trigonal TaNb2C3 (space group No. 164), +1.6% biaxial strain in the (0001) plane / DFT (PBE) / density of states N(E) averaged over approximately EF ± 0.2 eV 0.355 states/eV per atom / strain energy per atom 9.761 meV/atom / average in-plane stress (tensile positive) 8.911 GPa
ZrMoCo6 (space group Pmm2) / DFT (PBE) / V/N 12 Å³/atom
Rh2O3(II)-type In2O3, +6.75% shear strain between [010] and [100] / HSE06@PBE / theoretical Eg 2.1 eV; vs experiment: unstrained In2O3 (bixbyite): optical gap 3.7 eV (onset of strong direct absorption, not the fundamental gap, optical absorption)
rhombohedral La2RuAlO6 (space group No. 148), -1% uniaxial strain along [0001] / r2SCAN meta-GGA / net spin moment 0.1 μ_B/atom
monoclinic SnGe3Si2N8 (space group No. 6), +4.5% shear strain between [001] and [010] / PBE+D3 / theoretical min. direct gap 2.072 eV
monoclinic Pb3Si3N8 (space group No. 6) / DFT (PBE) / ρ_calc 6.789 g cm⁻³ / mean nearest-neighbor separation 1.865 Å / lattice constant a 8.217 Å / unit-cell edge length b 3.195 Å / c-axis lattice parameter 8.642 Å / lattice angle β of the conventional cell 118.1 degrees
cubic RbBr (space group No. 225), on the lattice of RbI / DFT (PBE) / hole effective mass (harmonic mean over directions) 2.102 m0
monoclinic CoAu2AgSn4 (space group No. 10), -1% uniaxial strain along [010] / DFT (PBEsol) / density of states N(E) averaged over approximately EF ± 0.2 eV 0.532 states/eV per atom / near-EF spin polarization -8.02 % / largest local spin magnetic moment μ_spin 0.326 Bohr magnetons / strain energy per atom 0.453 meV/atom / uniaxial stress σ (positive in tension) -0.694 GPa
4H-Ge, -4.5% biaxial strain in the (0001) plane, other dimensions held / Tersoff (force field) / strain energy per atom 62.27 meV/atom / average in-plane stress (tensile positive) -10.78 GPa
rhombohedral Ga2Al5P2As5 (space group No. 160) / PBE+D3 / theoretical min. direct gap 1.220 eV
tetragonal Cu2ZnZrS4 (space group No. 82) / revPBE (remark: doubtful) / hole effective mass (harmonic mean over directions) 1.605 m0
trigonal ordered Sn0.125Si0.875C (space group No. 156), -3% uniaxial strain along [11-20] / HSE06@PBE / theoretical Eg 1.0 eV
tetragonal PbCu2 (space group No. 139) / PBE+D3 / density of states N(E) averaged over approximately EF ± 0.2 eV 0.404 states/eV per atom / mean Fermi velocity ⟨vF⟩ 9.301 10⁵ m/s
RbYS2 (space group R-3m) / HSE06@PBE / theoretical Eg 3.4 eV; vs experiment: RbYS2 (R-3m): band gap 4.04 eV (doped, band edge in photoluminescence excitation)
AuCu3-type YIn3 (space group Pm-3m) / DFT (PBEsol) / formation energy -0.5 eV per atom
orthorhombic GaAlAsP (space group No. 25), at 4.5 GPa / B3LYP / theoretical min. direct gap 2.735 eV
high-temperature cubic BaSO4 / DFT (PBEsol) / V/N 16 Å³/atom; vs experiment: BaSO4 (Pnma): volume 14.44 Å³/atom (diffraction)
rhombohedral Mn2TiSnO6 (space group No. 146) / LDA+U / electron effective mass 1.03 m0
orthorhombic InAl2N3 (space group No. 36) / DFT (PBEsol) / hole effective mass (harmonic mean over directions) 0.563 m0
LiFe2AgO6 (space group R32) / DFT (PBEsol) / V/N 9 Å³/atom
TiO2 (space group P42/mnm), on the lattice of SnO2 / HSEsol / theoretical Eg 2.8 eV; vs experiment: TiO2 (TiO2(B)): band gap 3.0 eV (n-type)
rock-salt ZnS / PBE+D3(BJ) (remark: doubtful: it includes the strain energy of another functional's geometry) / energy relative to the P3m1 phase 249.1 meV/atom
rhombohedral CSi3 (space group No. 160) / DFT (PBEsol) / V/N 14 Å³/atom
tetragonal Hf2NbTiO8 (space group No. 115) / DFT (PBEsol) / V/N 10 Å³/atom
rhombohedral NiFe (space group No. 166), +1% biaxial strain in the (0001) plane / PET-OMat-S (machine-learned potential) / strain energy per atom 2.322 meV/atom / average in-plane stress (tensile positive) 3.243 GPa
orthorhombic SnO2 (space group No. 70) / r2SCAN meta-GGA / V/N 23 Å³/atom; vs experiment: SnO2 (P42/mnm): volume 11.92 Å³/atom (diffraction)
SnSe2, two-dimensional crystal / HSE06 hybrid DFT / electron affinity χ 5.2 eV
Sc4AlN5 (space group I4/mmm) / DFT (PBEsol) / lattice constant a 3.127 Å / c-axis lattice parameter 21.91 Å / ρ_calc 4.292 g cm⁻³ / mean nearest-neighbor separation 2.136 Å
cubic SrTiO3, +1% uniaxial strain along [001] / vdW-DF / V/N 13 Å³/atom; vs experiment: unstrained SrTiO3 (Pm-3m): volume 11.85 Å³/atom (diffraction)
Sn2Si3 (space group C2/m), +2.4% shear strain between [001] and [010] / HSE06@PBE / theoretical min. direct gap 0.796 eV
BiSb3Se3Te3, two-dimensional crystal / WC / electron affinity χ 4.7 eV
ReCuPt4Ga2 (space group R-3m) / PET-OMat-S (machine-learned potential) / wavenumber of the lowest-lying optical phonon at the Brillouin zone centre (negative if imaginary) 37.66 cm-1